At the DFT-HSE06 level, H3 Na1 O4 Ti1 [R-3, No. 148] shows a computed direct band gap of 7.05 eV, a mass density of 2.23 g cm⁻³ and a formation energy with respect to competing phases of 55 meV/atom. According to DFT-HSE06, Cu2 Pa1 Rb1 S4 [C2/m, No. 12] has a computed direct band gap of 2.10 eV and a computed fundamental gap including spin–orbit effects of 1.73 eV. At the DFT-HSE06 level, Cu3 P1 S1 Se3 [Pmn2_1, No. 31] shows a computed direct band gap of 1.39 eV and a computed fundamental gap including spin–orbit effects of 1.36 eV. According to DFT-HSE06, As1 Bi1 O3 [P2_1/c, No. 14] has a computed direct band gap of 4.09 eV and a computed fundamental gap including spin–orbit effects of 3.35 eV. According to DFT-HSE06, delta-strontium metasilicate has a computed direct band gap of 6.19 eV and a computed fundamental gap including spin–orbit effects of 6.19 eV. At the DFT-HSE06 level, Bi1 Ga1 Se3 [Ama2, No. 40] shows a computed direct band gap of 1.99 eV. At the DFT-HSE06 level, Ag1 La1 O7 Ta2 [P4_122, No. 91] shows a computed direct band gap of 3.21 eV. At the DFT-HSE06 level, ilmenite-type zinc metagermanate [R-3, No. 148] shows a computed direct band gap of 4.64 eV, a mass density of 6.25 g cm⁻³ and a formation energy with respect to competing phases of 37 meV/atom. At the DFT-HSE06 level, Al1 C1 N1 Si1 [P3m1, No. 156] shows a computed direct band gap of 2.77 eV. At the DFT-HSE06 level, Be1 Cd1 O2 [I-42d, No. 122] shows a computed direct band gap of 3.00 eV. According to DFT-HSE06, O2 Sc2 Se1 [P-3m1, No. 164] has a computed direct band gap of 2.92 eV and a computed fundamental gap including spin–orbit effects of 1.95 eV. According to DFT-r2SCAN, Cd1 La1 P1 Te1 [P3m1, No. 156] has a computed direct band gap of 1.41 eV. According to DFT-HSE06, Nb2 O7 Zr1 [C2/c, No. 15] has a computed direct band gap of 4.50 eV and a computed fundamental gap including spin–orbit effects of 4.38 eV. According to DFT-HSE06, Al2 Be3 O8 Sr2 [Pmn2_1, No. 31] has a computed direct band gap of 5.73 eV. At the DFT-HSE06 level, Ag1 F5 Sn1 [C2/c, No. 15] shows a computed direct band gap of 3.27 eV. According to DFT-HSE06, Bi5 Cl4 I4 La3 O8 [Pmm2, No. 25] has a computed direct band gap of 2.78 eV. According to DFT-HSE06, cubic dicalcium stannide has a computed direct band gap of 1.20 eV and a computed fundamental gap including spin–orbit effects of 0.93 eV. In experiments on Ca2Sn (Pnma), the band gap is 0.9 eV (298 K) and the band gap is 0.9 eV (298 K, from conductivity slope or optical absorption edge, not stated which). According to HSE06+D3, Al1 Cu1 Mg2 Te4 [I-4, No. 82] has a computed direct band gap of 2.73 eV, a computed fundamental gap including spin–orbit effects of 2.50 eV, a mass density of 4.64 g cm⁻³ and a formation energy with respect to competing phases of 51 meV/atom. At the DFT-HSE06 level, AlSi3As4 [P4332] shows a computed direct band gap of 1.97 eV, a computed fundamental gap including spin–orbit effects of 1.81 eV, a mass density of 3.63 g cm⁻³ and a formation energy with respect to competing phases of 114 meV/atom. At the DFT-r2SCAN level, Ge1 O5 S1 [C2/c, No. 15] shows a computed direct band gap of 4.33 eV. According to DFT-HSE06, Ba1 Cu1 S3 Sc1 [Cmcm, No. 63] has a computed direct band gap of 2.00 eV and a computed fundamental gap including spin–orbit effects of 1.76 eV. In the lab, it shows a band gap of 2.06 eV (powder, diffuse reflection spectroscopy) and an optical gap of 2.06 eV (at an unstated temperature, by diffuse reflectance, on a powder). According to DFT-HSE06, Br2 Mg4 Se3 [Fdd2, No. 43] has a computed direct band gap of 3.89 eV and a computed fundamental gap including spin–orbit effects of 3.05 eV. At the DFT-HSE06 level, NaCa5GeAsO2 [Pmma] shows a computed direct band gap of 0.69 eV and a computed fundamental gap including spin–orbit effects of 0.64 eV. At the DFT-HSE06 level, Bi14Mo5O36 [C2] shows a computed direct band gap of 3.66 eV.